{"compound": "Cu2HfTe3", "space_group": "Imm2", "measured": "Cu2HfTe3 (C2/m): volume = 24.42 Å³/atom (diffraction)", "method": "DFT (PBEsol)", "mean atomic volume [Å³ per atom]": 28}
{"compound": "monoclinic Fe3Si4", "space_group": "C2/m", "system": "spins ferromagnetic", "method": "BEEF-vdW", "remark": "doubtful", "mean atomic volume [Å³ per atom]": 13}
{"compound": "monoclinic Zr2Pt2Te3Se5", "space_group": "Pm", "system": "-0.8% uniaxial strain along [010]", "method": "r²SCAN+rVV10", "density of states within about 0.4 eV of the Fermi energy [states/eV per atom]": 0.184, "strain energy Es [meV atom⁻¹]": 0.542, "axial stress under uniaxial loading (tensile positive) [GPa]": -0.852}
{"compound": "cubic K2TaBr6", "space_group": "Fm-3m", "system": "+1.2% uniaxial strain along [110]", "method": "MS0", "density of states within about 0.2 eV of the Fermi energy [states/eV per atom]": 1.000}